Computed values

triclinic C15H10O2 in No. 2 / r2SCAN+D3(BJ) / cell volume per atom 9.2 Å³ per atom [observed: volume = 9.78 Å³/atom (296 K, diffraction)]